Simulation summary

tetragonal Ta₄Pt (#87) | HSE12s | V/N 17.4 Å3/atom
Li3Sr3P2Sb (P-62m) | vdW-DF2 | V/N 25.5 Å3/atom
tetragonal CsAgMgTe₂ (#119) | r2SCAN+rVV10 | V/N 33.0 Å3/atom
hexagonal WPt₅ (#189), at 1.5 GPa | r2SCAN+SOC | V/N 15.2 Å3/atom
MgHgZn2S4 (P3m1) | AM05 | V/N 21.7 Å3/atom
cubic magnesium silicide (#225), -3.6% uniaxial strain along [001] | DFT-PBEsol | V/N 20.6 Å3/atom [observed: unstrained Mg2Si (Fm-3m): volume = 21.34 Å³/atom (diffraction)]
tetragonal AgGa₄AlS₈ (#111) | DFT-HSE06 | V/N 22.1 Å3/atom
orthorhombic MoTi₃N₄ (#47) | DFT-r2SCAN | V/N 9.6 Å3/atom
hexagonal ZrNi₂Sb (#194) | DFT-r2SCAN | V/N 15.8 Å3/atom
cubic SiN₂ (#205), +1.5% uniaxial strain along [110] | MACE-MPA-0+D3(BJ) (machine-learned potential) | V/N 7.3 Å3/atom
monoclinic Mg₄Pt₃AuGa₂ (#5), +3% biaxial strain in the (001) plane | HSE12s | V/N 18.4 Å3/atom
monoclinic Ge₅C (#4) | HISS (remark: doubtful: it relaxed to a cell whose proportions differ from the given one's by over 8%) | V/N 16.8 Å3/atom